At the DFT-PBE level, Hf2TiRuN4 (hafnium titanium ruthenium nitride) (Pmmm) shows a density of states within about 0.2 eV of the Fermi level of 0.484 states/eV per atom, a shear modulus (Hill average) of 102.0 GPa, a Young's modulus (Hill average) of 272.0 GPa, a Poisson's ratio (Hill average) of 0.333, a longitudinal speed of sound in a polycrystal of 6.156 km/s and a transverse speed of sound in a polycrystal of 3.079 km/s.
According to MACE-MPA-0 (machine-learned potential), PtNiSi2 (platinum nickel silicide) (Pmc2_1) (-2% uniaxial strain along [010]) has an energy relative to the unstrained cell of 2.513 meV/atom and a uniaxial stress, positive in tension of -2.942 GPa.
In the lab, InP (P63mc) shows a band gap of 1.42 eV (nanostructure, 300 K, photoluminescence). At the DFT-PBE level, WZ InP shows a calculated smallest direct gap of 0.504 eV.
According to DFT-r2SCAN, WMoN2 (Imm2) (+0.8% biaxial strain in the (010) plane) has a longest distance from Mo to its first shell of neighbours of 2.224 Å and a strain normal to the (010) plane of -0.503 %.